DFT results

Within SevenNet-0 (machine-learned potential), Ni3PtGeSi3 (Pm, #6) (biaxial ε∥ = -0.8%, (001) plane) is found to have a mean atomic volume of 13.3 A^3/atom.
Within MACE-MPA-0 (machine-learned potential), Ge2STe (Cm, #8) is found to have a mean atomic volume of 24.8 A^3/atom.
Al6Cu2Rh (C2/m, #12) (ε_[100] = +2%, uniaxial) was studied in r²SCAN, where its mean atomic volume equals 16.5 A^3/atom.
When TiO2 (P42/mnm) is measured, the volume is 10.38 Å³/atom (diffraction). TiO2 (P42/nmc, #137) was studied in LDA, where its mean atomic volume equals 9.3 A^3/atom.
SnAl2PbO6 (Imm2, #44) was studied in MACE-MPA-0+D3(BJ) (machine-learned potential), where its mean atomic volume equals 10.9 A^3/atom.
Within PET-OMat-S (machine-learned potential), Sn2PdCu4Ag (R3m, #160) is found to have a mean atomic volume of 15.8 A^3/atom.
Within GGA-PBE, LaTiBiO6 (P312) is found to have a mean atomic volume of 14.7 A^3/atom.
Al2NP (P3m1, #156) (biaxial ε∥ = +2.4%, (10-10) plane) was studied in SCAN, where its mean atomic volume equals 15.4 A^3/atom.
Within GFN1-xTB (tight binding), Si6CGe5 (P3m1) (-0.8% biaxial strain in the (0001) plane) is found to have a mean atomic volume of 20.7 A^3/atom.
WZrC2 (P-6m2, #187) (biaxial ε∥ = +1.2%, (0001) plane) was studied in GGA-PBEsol, where its mean atomic volume equals 11.7 A^3/atom.
Within PET-OMAD-S+D3(BJ) (machine-learned potential), In2SeS (P-6m2, #187) is found to have a mean atomic volume of 26.1 A^3/atom.
Within GGA-PBE, Mo3CrCN3 (Pm) (at 3 GPa) is found to have a mean atomic volume of 9.7 A^3/atom.
Within GGA-PBE, Ti4Si3Ge (P2/m, #10) (at 10 gigapascals) is found to have a mean atomic volume of 14.1 A^3/atom.
Within PET-OMAD-S (machine-learned potential), GaAl3Sb2As2 (Fmm2, #42) is found to have a mean atomic volume of 25.8 A^3/atom.
In the lab, unstrained TiSi2 (Fddd) shows a volume of 14.14 Å³/atom (diffraction). C54 TiSi2 (Fddd, #70) (biaxial ε∥ = -0.8%, (010) plane) was studied in GGA-PBE, where its mean atomic volume equals 14.0 A^3/atom.
Cd3Cs2N2S (P6/mmm, #191) was studied in PET-OMat-S (machine-learned potential), where its mean atomic volume equals 38.1 A^3/atom.